Calculated properties

Formula; Symmetry; System; lab value; Functional; Calculated direct band gap [eV]
B1 strontium sulfide; -; +3.6% biaxial strain in the (110) plane; unstrained SrS (NaCl structure, Fm-3m): smallest direct gap 4.83 eV (2 K, at X); DFT (r2SCAN); 3.304
KLaSn₂O₆; P4/mmm, #123; at 2.5 GPa; -; DFT-PBE; 2.296
BST50; Amm2, #38; -1.5% biaxial strain in the (001) plane; BaSrTi2O6 (alloy, Pm-3m): smallest direct gap 3.96 eV (film, optical transmittance); DFT-PBE; 2.609
alpha-lithium aluminum oxide; -; +0.8% uniaxial strain along [1-100]; -; GW (G₀W₀@PBE); 8.867
diamond (carbon); -; -; smallest direct gap 7.35 eV (diamond); hybrid DFT (HSE06); 7.032
wurtzite MgTe; P63mc; started as wurtzite; band gap 3.49 eV (β, wurtzite, direct); HSE06@PBE; 3.280
Cs2SiCl2F4; I4/mmm; -1% biaxial strain in the (110) plane; -; HSE06@PBE; 7.000
Zn₄S₂SeTe; Pmm2, #25; -3% biaxial strain in the (010) plane, other dimensions held; -; DFT-PBE; 1.298
lithium arsenide; P6₃/mmc, #194; on the lattice of Li3Sb; -; HSE06@PBE; 1.634
h-boron nitride; P6₃/mmc, #194; -2.4% biaxial strain in the (0001) plane; BN (hexagonal layered, P63/mmc): smallest direct gap 6.36 eV (film, 300 K, photocurrent excitation spectroscopy); r2SCANh; 5.114
MgB2I8; P-3m1; -; -; DFT (LDA); 0.863
CsKMgSe2; P-4m2; on the lattice of CsKMgTe2; -; DFT (LDA); 0.964